DFT results

[GFN1-xTB (tight binding)] Ge4Si in R-3m, rhombohedral, pressurized to 1.5 GPa: volume = 23.3 Å³/atom
[r²SCAN] InGa3Al4N2P6 in Cm: volume = 18.8 Å³/atom
[GAM] zinc sulfide in P4_2/mnm, tetragonal: volume = 21.7 Å³/atom; vs measured: ZnS (10-layer polytype, P63mc): volume 19.76 Å³/atom (diffraction)
[GGA-PBEsol] TiCo6Al6 in Immm, -1% biaxial strain in the (001) plane: volume = 12.3 Å³/atom
[BEEF-vdW] TiSe3 in Cmcm, at 1 GPa: volume = 22.6 Å³/atom
[PET-OMat-S (machine-learned potential)] CuOsSc2 in P4/mmm, tetragonal: volume = 17.1 Å³/atom
[PET-MAD-S 1.6 (machine-learned potential)] Ag3Au8 in C2/m, monoclinic, (001) in-plane biaxial strain of +1.5%: volume = 17.9 Å³/atom
[PET-OMat-S (machine-learned potential)] Nb2Os3Sn2 in R3m, rhombohedral: volume = 18.2 Å³/atom
[GGA-PBEsol] Zn3V2O8 in C2/m: volume = 12.1 Å³/atom
[GGA-PBEsol] AuNi4Ti in F-43m, cubic, pressurized to 2.5 GPa: volume = 11.9 Å³/atom
[PET-MAD-S 1.6+D3(BJ) (machine-learned potential)] Al2Ga6S3Se5 in P3m1, trigonal: volume = 23.3 Å³/atom
[r²SCAN+D3(BJ)] SeS in P1, at 1.5 GPa: volume = 23.6 Å³/atom
[HSE] Li2BeSn in F-43m: volume = 14.6 Å³/atom
[GGA-PBEsol] CoCu3Mg2O6 in Pm, monoclinic, ferromagnetic alignment: volume = 9.7 Å³/atom
[MACE-MPA-0 (machine-learned potential)] CaMnO2 in P4/mmm, tetragonal (remark: not the ground state): volume = 13.2 Å³/atom
[GGA-PBEsol] As3Co10Mg2P in C2, monoclinic: volume = 12.3 Å³/atom
[GGA-PBEsol] carbon dioxide in Cc, monoclinic: volume = 7.9 Å³/atom; vs measured: CO2 (Pa-3): volume 14.82 Å³/atom (150 K, diffraction)
[PET-OMat-S (machine-learned potential)] CdCl6Rh in R-3, rhombohedral: volume = 23.5 Å³/atom
[GGA-PBEsol] LaPbRu in P4/nmm, tetragonal: volume = 25.2 Å³/atom
[r²SCAN] Mo8NbTa in P4/m, tetragonal, (100) in-plane biaxial strain of +1%: volume = 16.3 Å³/atom
[PET-OMAD-S (machine-learned potential)] LaZnAl2Ge in I4mm: volume = 19.4 Å³/atom
[PET-OMat-S (machine-learned potential)] AsGa4NP2 in Cm, monoclinic, [001] axis strained uniaxially by +1.5%: volume = 19.0 Å³/atom
[HISS] Ba2CoPtN in P4/mmm: volume = 23.4 Å³/atom
[SCAN] GeHfPt in Pnma, orthorhombic: volume = 16.3 Å³/atom